Calculated properties

compound, space group, case, theory, remark, result, expt.
Ba₂InNbO₆, "P4/mmm, no. 123", at p = 3 GPa, r²SCAN, -, theoretical band gap 0.33 eV, -
As₃Ga₂In, "C222, no. 21", -, GGA-PBEsol, -, volume per atom 24.5 Å³/atom, -
CdNi2O4, Fd-3m, -, MACE-MPA-0 (machine-learned potential), -, volume per atom 11.3 Å³/atom, -
ClGePYb, "R3m, no. 160", -, rev-vdW-DF2, -, unit cell dimension a 3.812 Å; unit-cell edge length c 22.76 Å; density ρ 5.429 g/cc; nearest-neighbor distance averaged over all atoms 2.608 Å, -
InAl2BP4, P3m1, +1.5% uniaxial strain along [0001], GW (G0W0 from PBE), -, theoretical lowest direct bandgap 0.844 eV, -
Co₄Rh, "R-3m, no. 166", uniaxial strain ε = +1.5% along [0001], GGA-PBEsol, -, unit cell dimension a 2.523 Å; unit-cell edge length c 30.81 Å; density ρ 9.934 g/cc; nearest-neighbor distance averaged over all atoms 2.462 Å; smallest first-neighbour distance of cobalt 2.447 Å; longest Co–X distance (X = first-shell neighbor) 2.608 Å, -
MnO₃Rb₃, "P2₁/c, no. 14", -, PBE+U, -, magnetic moment 0.00 μB per atom, -
CaH₄Pb, "Pmn2₁, no. 31", -, GGA-PBEsol, -, volume per atom 12.4 Å³/atom, -
GaTe₈W₄, "F-43m, no. 216", -, GGA-PBE, -, density ρ 9.191 g/cc; nearest-neighbor distance averaged over all atoms 2.654 Å; unit cell dimension a 10.97 Å; average first-shell bond length around the Te site 2.785 Å, -
ordered Zr₀.₂₅Ti₁.₇₅N, "Amm2, no. 38", uniaxial strain ε = -1% along [001], GGA-PBEsol, -, density of electronic states g(E) within roughly 0.4 eV on either side of the Fermi level 0.533 states/eV per atom, -
Ir₄KO₈, "I4/m, no. 87", -, vdW-DF2, "doubtful: the average over energy may be far from the value at the Fermi level itself, and can even change the other way", density of electronic states g(E) within roughly 0.4 eV on either side of the Fermi level 0.545 states/eV per atom, -
MgCd2ZnS4, P3m1, -3.6% uniaxial strain along [11-20], GGA-PBEsol, -, wavenumber of the lowest-lying optical phonon at the Brillouin zone centre (negative if imaginary) 33.85 1/cm; direction-averaged optical dielectric constant 5.623; mean long-wavelength refractive index 2.371, -
SnSiO4, P2, -, rigid-ion Morse (force field), -, volume per atom 16.0 Å³/atom, -
MgZn4O5, R3m, -1% biaxial strain in the (10-10) plane, MACE-MPA-0 (machine-learned potential), -, volume per atom 12.3 Å³/atom, -
Rb2TeO3, C2/m, +1% biaxial strain in the (010) plane, PET-OMAD-S (machine-learned potential), -, strain energy per atom 0.605 meV/atom; mean in-plane normal stress in the tension-positive convention 0.343 GPa, -
Fe₂Ni, "C2/m, no. 12", -, PET-OMat-S (machine-learned potential), doubtful: it relaxed to a cell whose proportions differ from the given one's by over 8%, Θ_D (elastic) 353.1 K, "Fe2Ni (alloy, Fm-3m): Debye temperature = 372.7 K (from elastic constants, from ultrasonic elastic constants at 298 K)"